Computed values

rhombohedral BiZnO3 (space group R3)
functional: DFT-r2SCAN
B_0: 131 GPa

tetragonal CsSnTe2 (space group P4/nmm)
functional: r2SCAN+rVV10
calculated energy gap: 0.0 eV

Ba2PdO3 (space group Immm)
functional: r2SCAN+rVV10
V/N: 17 Å³/atom
experiment: volume = 17.39 Å³/atom (diffraction)

rhombohedral Ba6CaZr(BO3)6 (space group R-3)
functional: DFT-HSE06
calculated minimum vertical gap between the valence and conduction bands: 5.97 eV

RbLaSe2 (space group R-3m)
functional: r2SCAN+rVV10
theoretical density: 4.72 g/cm³
ΔE vs. competing phases: -141 meV per atom
crystal binding energy relative to isolated atoms: 4.70 eV per atom

rhombohedral SrCa3Hf4O12 (space group R3), neutral O monovacancy (VO), O-rich conditions
functional: DFT-r2SCAN
defect formation energy: 7.1 eV

Dy31SbO48 (space group R3)
functional: DFT-r2SCAN
theoretical density: 8.25 g/cm³
ΔE vs. competing phases: 19 meV per atom

cubic Y3BiS6(111) slab (space group Ia-3)
functional: DFT-r2SCAN
surface energy σ: 0.5 J m⁻²

monoclinic Ca2NiTeO6 (space group P2_1/c)
functional: DFT-r2SCAN
V/N: 12 Å³/atom

tetragonal CdZn2BeTe4 (space group I-4)
functional: r2SCAN+rVV10
net spin moment: 0.0 μ_B/atom

hexagonal Pb2Sc5Zr2N6 (space group P6_3/mmc)
functional: r2SCAN+rVV10
theoretical density: 7.02 g/cm³
ΔE vs. competing phases: 63 meV per atom
crystal binding energy relative to isolated atoms: 6.33 eV per atom
DOS(E_F): 0.24 per eV per atom

triclinic Li2Mo3Se4 (space group P1)
functional: DFT-r2SCAN
net spin moment: 0.0 μ_B/atom

tetragonal VPt8(110) slab (space group I4/mmm)
functional: DFT-r2SCAN
work function: 5.4 eV

Nd3Os4Ge13 (space group Pm-3n)
functional: DFT-r2SCAN
elastic shear modulus: 69 GPa
tensile modulus: 174 GPa

orthorhombic vanadium(IV) oxide (space group Pbca)
functional: DFT-r2SCAN
theoretical density: 4.51 g/cm³
ΔE vs. competing phases: 16 meV per atom
crystal binding energy relative to isolated atoms: 6.07 eV per atom
experiment: VO2 (P21/c): density = 4.65 g/cm³; VO2 (monoclinic, P21/c): cohesive energy = 5.9241 eV per atom (0 K)

trigonal MgAs2O6(0001) slab (space group P-31m)
functional: DFT-PBEsol
surface energy σ: 0.9 J m⁻²

rhombohedral Bi12In19RhO48 (space group R-3)
functional: r2SCANh
E_form: -1.5 eV per atom

LaZr4(CN2)2N5 (space group R3m)
functional: DFT-r2SCAN
V/N: 13 Å³/atom

triclinic Cs2Sb3As3Te (space group P-1)
functional: r2SCAN+rVV10
E_form: -0.3 eV per atom

rhombohedral Y2Mg2NiCuBi4 (space group R3m)
functional: HSE06+D3
E_form: -0.6 eV per atom

BC2N (space group R3m)
functional: r2SCAN+rVV10
net spin moment: 0.0 μ_B/atom

monoclinic Li4ScHf2N5 (space group P2_1/m)
functional: DFT-HSE06
calculated minimum vertical gap between the valence and conduction bands: 2.02 eV
calculated band gap with SOC: 1.97 eV

tetragonal Lu2RuAl(103) slab (space group P4/mmm)
functional: DFT-r2SCAN
surface energy σ: 1.6 J m⁻²

monoclinic ZnGaGeN3 (space group Cc)
functional: DFT-HSE06
calculated minimum vertical gap between the valence and conduction bands: 3.24 eV
calculated band gap with SOC: 3.24 eV
experiment: ZnGaGeN3 (alloy, P63mc): band gap = 3.03 eV (diffuse reflectance)

Al3BO6 (space group Pnma)
functional: r2SCAN+rVV10
V/N: 8 Å³/atom

HfTiNbSnB5 (space group P-6m2)
functional: DFT-r2SCAN
theoretical density: 8.04 g/cm³
ΔE vs. competing phases: 101 meV per atom
crystal binding energy relative to isolated atoms: 6.56 eV per atom
DOS(E_F): 0.28 per eV per atom

trigonal digallium trisulfide (space group P-3c1)
functional: r2SCAN+rVV10
E_form: -0.8 eV per atom
experiment: Ga2S3 (Cc): formation enthalpy = -122.8 kcal/mol (298 K)

BaHf(BO3)2 (space group R-3)
functional: DFT-r2SCAN
theoretical density: 5.53 g/cm³
ΔE vs. competing phases: -34 meV per atom
crystal binding energy relative to isolated atoms: 6.99 eV per atom

trigonal Mg2Ni2Ta2O9(0001) slab (space group P-3c1)
functional: r2SCAN+U
surface energy σ: 1.2 J m⁻²

bismuthinite (Bi2S3) (space group Pnma)
functional: DFT-r2SCAN
net spin moment: 0.0 μ_B/atom

monoclinic Hf5C4Bi3 (space group C2/m)
functional: DFT-r2SCAN
net spin moment: 0.0 μ_B/atom

tetragonal Sr4Bi2O (space group I4mm)
functional: r2SCAN+rVV10
B_0: 39 GPa